Computed values

ZrTiBa2O6 (P4mm, tetragonal) by DFT-r2SCAN (remark: doubtful: it includes the strain energy of another functional's geometry) → formation energy from the elements -3.52 eV per atom
Pb3FeS4 (Cmmm, orthorhombic) by SevenNet-0 (machine-learned potential) → frequency of the lowest Γ-point optical mode (negative values denote imaginary frequencies) -98.34 cm-1
MoWS4 (P-6m2, hexagonal), under 4 GPa by GFN1-xTB (tight binding) → mean atomic volume 16.3 Å3/atom
SnZrO4, ultrathin sheet by DFT-HSE06 → computed lowest direct bandgap 4.894 eV
NiCo2Fe (Pmm2, orthorhombic) by MEAM (force field) → mean atomic volume 11.3 Å3/atom
InBBi2 (R3m, rhombohedral), fixed InBSb2 cell by r2SCAN+D3(BJ) → computed electronic band gap 0.00 eV
TaWVC3 (P3m1, trigonal) by PET-OMAD-S (machine-learned potential) → incompressibility 317 GPa
TaMo2ReS8 (P2/m) by DFT (LDA) (remark: doubtful: it includes the strain energy of another functional's geometry) → formation energy from the elements -0.81 eV per atom
Sc2TiMg (Pmm2, orthorhombic), under 8 GPa by DFT-PBEsol → lattice parameter a 2.921 Å, unit cell dimension b 4.765 Å, c 5.464 Å, volumetric mass density 3.539 g/cc, average nearest-neighbour interatomic distance 2.921 Å
Mn2LaSi2 (I4/mmm, tetragonal) by MS2 → magnetic moment per atom 0.80 μB per atom [experiment: net moment 0.688 μB/atom (give or take 0.08, the ferromagnetic component of a canted order, at 3 K, by neutron diffraction, on a powder)]
Cs2TiBrI5 (I4mm) by PET-OMAD-S (machine-learned potential) (remark: without LO-TO splitting) → highest optical phonon frequency at Γ 238 cm-1
cubic rubidium germanium iodide by DFT-r2SCAN → formation energy from the elements -1.01 eV per atom
Ru3VTa2Si3 (Amm2, orthorhombic) by optB88-vdW (remark: doubtful: it includes the strain energy of another functional's geometry) → formation energy from the elements -0.48 eV per atom
LuAlO3 (LuAP) (R3c, rhombohedral), (0001)-plane biaxial strain: +1.6% by rSCAN → electron band mass 0.40 mₑ
Nb3Zr3C2N4 (P4mm, tetragonal), (001)-plane biaxial strain: +3% by DFT-PBE → mean atomic volume 12.2 Å3/atom
Nb2ZrHfSi4 (Pmmm, orthorhombic), under 6 GPa by PET-OMat-S (machine-learned potential) → mean atomic volume 16.3 Å3/atom